Calculated properties

We ran DFT-HSE06 on the point defect v_Zr^{0} (8-fold site) in Zr10Ga3Sb3 (space group P-62m) (32-atom cell, from the pure elements) (remark: doubtful: it includes the strain energy of another functional's geometry) and found that its formation energy is 2.40 eV.

We ran DFT-PBEsol on Sr2Li2CuAgO4 (space group C2) and found that its formation energy is -1.69 eV/atom.

When Mg6FePd5In2 (space group C2/m) (far pair) is calculated with DFT-r2SCAN, the lattice constant a is 15.63 Å, the lattice constant b is 8.909 Å, the lattice constant c is 8.757 Å and the shortest distance between the two Fe atoms is 5.387 Å.

When the point defect v_In^{0} (site 5 of 5) in ScIn5N6 (space group P3m1) (36-atom cell) is calculated with r2SCAN0, the net spin moment of the cell is 3 μB and the largest spin moment on one atom is 0.592 μB.

When a neutral O vacancy (site 2 of 3) in Ni2P2O7 (space group C2/m) (33-atom cell) is calculated with DFT-r2SCAN (remark: not the ground state), the net spin moment of the cell is 12 μB and the largest spin moment on one atom is 1.735 μB.

We ran r2SCAN+rVV10 on the (010) facet of lead zirconium oxide (PbZrO3) (space group P2_1/c) (11.1 Å film) and found that its surface energy is 1.09 J/m2.

When the WCo5(10-10) surface (space group P-62m) (11.3 Å film) is calculated with GAM, the net magnetic moment is 1.06 μB/atom.

We ran rSCAN on L12 scandium trialuminide (space group Pm-3m) and found that its density of states within about 0.4 eV of the Fermi level is 0.297 states/eV per atom.

We ran DFT-r2SCAN on the FePd2Ni6(010) surface (space group C2/m) (5.3 Å film) and found that its work function is 4.73 eV.

We ran MACE-MPA-0 (machine-learned potential) on the point defect v_Nb^{0} in Hf2NbAg (space group P4/mmm) (32-atom cell, from the pure elements) and found that its formation energy is 1.86 eV.

When the point defect Nb_Hf (site 1 of 2) in Hf4TaSe10 (space group P-1) (1 in 8) is calculated with r2SCAN+D3(BJ), the density of states within about 0.4 eV of the Fermi level is 0.318 states/eV per atom.

We ran DFT-PBEsol on a (11-20) slab of RbTeF6 (about 8 Å thick (on the ordered crystal's own axes), with Br for the outermost F) and found that its density of states within about 0.2 eV of the Fermi level is 0.150 states/eV per atom.

We ran DFT-r2SCAN on DyPd2In (space group Fm-3m) and found that its volume is 19.3 Å³/atom. Measurements on DyPd2In (Fm-3m) find a volume of 18.97 Å³/atom (diffraction).

We ran vdW-DF3-opt2 on SnCd2HgS4 (space group I-4) (remark: doubtful: it includes the strain energy of another functional's geometry) and found that its energy of mixing from SnHg3S4 and SnCd3S4 in the I-42m structure is 1.760 meV/atom.

We ran DFT-PBEsol on the Hf2MnRh(110) surface (space group Fm-3m) (4.5 Å film) and found that its mean distance to the nearest neighbour is 2.599 Å, its distance between the film's outermost nuclei is 2.281 Å and its shortest distance between two atoms is 2.594 Å.

When a (001) slab of NiBiSe (about 9 Å thick, with In for the outermost Bi) is calculated with DFT-HSE06 (remark: doubtful: this k-mesh is coarse for a metal), the work function is 4.25 eV.

We ran rev-vdW-DF2 on the point defect In_Pt in L12 TiPt3 (16.7% In) (remark: doubtful: the average over energy may be far from the value at the Fermi level itself, and can even change the other way) and found that its density of states within about 0.4 eV of the Fermi level is 1.028 states/eV per atom.

We ran DFT-HSE06 on the (110) facet of vanadium mononitride (VN) (space group I4_1md) (6.6 Å film) and found that its calculated smallest direct gap is 0.875 eV.

We ran DFT-HSE06 on La4Al3O10 (space group I4/mmm) and found that its density of states within about 0.4 eV of the Fermi level is 0.103 states/eV per atom.

When the NiCu2Al(11-20) surface (space group R3m) (7.9 Å film) is calculated with DFT-HSE06 (remark: doubtful: it includes the strain energy of another functional's geometry), the surface energy is 1.51 J/m2.

We ran MS0 on the point defect C_i^{0} in Nb2MoSi2 (space group P4/mbm) (30-atom cell, from the pure elements) (remark: doubtful: it includes the strain energy of another functional's geometry) and found that its formation energy is 1.02 eV.

When MgCdS2 (space group R3m) is calculated with MS-PBEl, the calculated widest gap near the Fermi level is 2.243 eV and the calculated gap between filled and empty levels is 2.243 eV.

When Al2B4N5P (space group R3) is calculated with DFT (LDA), the hole mass (harmonic mean over directions) is 1.320 m_e.

When the Nb2Co3Sn(10-10) surface (space group P6_3/mmc) (12.9 Å film) is calculated with MACE-MPA-0 (machine-learned potential), the surface energy is 2.24 J/m2.

When the InB2P2As(11-20) surface (space group P3m1) (7.0 Å film) is calculated with DFT-PBEsol, the electron affinity is 4.61 eV.

When Zr4Zn6AlSn5 (space group Fmmm) is calculated with DFT-r2SCAN, the mean distance from Sn to its 12 nearest neighbours is 3.010 Å.

We ran DFT-r2SCAN on Rb2PbGe2Se4 (space group C2/m) and found that its volume is 30.0 Å³/atom.

When the point defect In_Ge (site 4 of 4) in Sn5Ge7 (space group P-4m2) (1 in 14) is calculated with r2SCAN+SOC, the density of states within about 0.4 eV of the Fermi level is 0.136 states/eV per atom.

We ran DFT-r2SCAN on the Pd2In(010) surface (space group Pnma) (8.4 Å film) and found that its density of states within about 0.2 eV of the Fermi level is 0.405 states/eV per atom.

We ran TM on the (10-10) surface of NaYTl2Cl6 (space group R-3) (8.7 Å film) and found that its electron affinity is 2.69 eV.

We ran r2SCAN+SOC on the TiTa2Ge2(100) surface (space group P4/mbm) (10.1 Å film) and found that its work function is 4.32 eV.

We ran DFT-HSE06 on the point defect Ti_Sc (5-fold site) in Sc3AlO6 (space group C2/m) (1 in 12) and found that its calculated widest gap near the Fermi level is 3.005 eV, its calculated gap between filled and empty levels is 3.005 eV, its net spin moment of the cell is 1 μB and its largest spin moment on one atom is 0.722 μB.